GGA-PBEsol run on Si₂GeC (P3m1) (remark: doubtful: the cell and its end members may not have kept one structure) finished: E_mix (ref. SiC and SiGe, both P63mc) = 458.1 meV atom⁻¹
GGA-PBE run on HfTa₂Mo₂C₅(110) surface (C2/m), 5.9 Å thick film finished: average nearest-neighbor distance = 2.035 Å, slab thickness between the outermost nuclei = 5.116 Å, shortest interatomic distance = 1.884 Å
GGA-PBE run on ZrWN₂ (P-6m2), Sn_Zr, x_Sn = 25% finished: near-Fermi-level density of states (DOS, window half-width ≈ 0.4 eV) = 0.397 states/eV per atom
r2SCAN+rVV10 run on Al₇SnSe₆S₂ (Cm), intermediate pair (remark: doubtful: it includes the strain energy of another functional's geometry) finished: energy of the pair relative to the two isolated defects = -0.278 eV
GGA-PBE run on ZrMoS4 (P-6m2) finished: near-Fermi-level density of states (DOS, window half-width ≈ 0.4 eV) = 0.180 states/eV per atom
revTPSS run on Li₂SnN₂(10-11) surface (P-3m1), 10.1 Å thick film (remark: doubtful: it includes the strain energy of another functional's geometry) finished: surface formation energy = 0.90 J/m^2
optB88-vdW run on SnSi3Ge4 (Cm), Al substituting for Si (site 1 of 3), 1 in 12 (remark: doubtful: it includes the strain energy of another functional's geometry) finished: substitution energy E_sub = -0.10 eV
rVV10 run on CrPS₄ (C2/m) finished: largest local magnetic moment (spin contribution) = 2.593 μB; vs measured: ordered moment 2.8 μB (for Cr, give or take 0.1, at 3 K, by neutron diffraction, on a powder)
GGA-PBE run on ordered In₀.₆Ga₀.₄ (I4/mmm) (remark: without LO-TO splitting) finished: highest phonon wavenumber at q = 0 (without LO–TO splitting) = 117 1/cm
GGA-PBE run on ordered W₀.₂₅Mo₀.₇₅Se₀.₅Te₁.₅ (P3m1), neutral V_Mo (site 1 of 3), 36-site supercell finished: net spin magnetic moment per cell = 0.000 μB, largest local magnetic moment (spin contribution) = 0.000 μB
PBE+D3 run on Au₃CuSn₄(100) surface (C2/m), 5.4 Å thick film finished: near-Fermi-level density of states (DOS, window half-width ≈ 0.2 eV) = 0.479 states/eV per atom
LDA run on rhombohedral Al₄C₃(11-20) surface, 5.0 Å thick film finished: conduction band minimum below the vacuum level = 4.54 eV
PET-OMat-S (machine-learned potential) run on YAuCu₄ (F-43m), Sc_Y, site fraction 1/4 finished: substitution energy E_sub = 0.16 eV
GGA-PBE run on Mo2SeTe3 (Pmm2) finished: CBM effective mass = 0.64 m_e
rev-vdW-DF2 run on Mg₃H₄O₅ (P-3m1), neutral V_H (site 1 of 2), 48-site supercell finished: average outward movement of the atoms coordinating the defect site = 0.068 Å, maximum host-atom displacement = 0.364 Å
RPBE run on Cs2FeCdC6N6 (Fm-3m), neutral Cs vacancy, 32-atom cell finished: net spin magnetic moment per cell = 1 μB, largest local magnetic moment (spin contribution) = 0.473 μB
LDA run on MgSn(100) surface (Pmmn), 7.1 Å thick film finished: near-Fermi-level density of states (DOS, window half-width ≈ 0.2 eV) = 0.404 states/eV per atom
GGA-PBE run on Ga₄C (R-3m) finished: lattice constant a = 7.669 Å, c = 17.53 Å
GGA-PBE run on GaY₃N₄ (P3m1), neutral V_N (site 3 of 4), 32-site supercell finished: average outward movement of the atoms coordinating the defect site = 0.067 Å, maximum host-atom displacement = 0.121 Å
GGA-PBEsol run on ordered Ge₀.₇₅Si₀.₂₅ (R3m), neutral V_Si, Ge-rich case, periodic cell with 28 atoms finished: defect formation energy = 2.65 eV
PBE+D3(BJ) run on ordered MoS₀.₅Se₁.₅ (P3m1), P_S, site fraction 1/4 finished: substitution energy E_sub = 1.55 eV
GGA-PBE run on Mg₂AsH (P4/mmm), neutral V_As, 32 atoms per supercell, pure elements as reference (remark: doubtful: it includes the strain energy of another functional's geometry) finished: defect formation energy = 3.31 eV
GGA-PBE run on HfZr₂N₃ (P-3m1) finished: near-Fermi-level density of states (DOS, window half-width ≈ 0.2 eV) = 0.303 states/eV per atom
HSEsol run on ordered LiTa₀.₅Nb₀.₅O₃ (R3) (remark: doubtful: it includes the strain energy of another functional's geometry) finished: E_mix (ref. LiTaO₃ and LiNbO₃, both R3c) = 1.798 meV atom⁻¹
r²SCAN run on Nb₂SC MAX phase(11-20) surface, 6.5 Å thick film finished: work function = 4.00 eV
r²SCAN run on KH₂P (P2₁/m) finished: directional harmonic mean hole mass ⟨1/mh*⟩⁻¹ = 0.767 m_e
GGA-PBEsol run on In₂O₃(110) surface (C2/m), 12.7 Å thick film finished: conduction band minimum below the vacuum level = 5.07 eV; vs measured: In2O3 (Ia-3): electron affinity 4.5 eV
PBE+D3(BJ) run on Zn₆Se₃TeS₂ (P2) finished: CBM effective mass = 0.09 m_e
r²SCAN run on HfO₂(100) surface (P4₂/nmc), 9.0 Å thick film finished: surface formation energy = 1.72 J/m^2
rVV10 run on ordered YTa₀.₅Nb₀.₅O₄ (C2), P_O (site 4 of 4), site fraction 1/16 finished: net spin magnetic moment per cell = 1 μB, largest local magnetic moment (spin contribution) = 0.313 μB
GGA-PBEsol run on Hf2TiN3 (C2/m), (100) surface, 6.6 Å film finished: surface formation energy = 1.79 J/m^2
r²SCAN run on Si₄Ge₂CSn (P3m1) (remark: doubtful: the cell and its end members may not have kept one structure) finished: E_mix (ref. Si₄Ge₃Sn and Si₄C₃Sn, both P3m1) = 147.3 meV atom⁻¹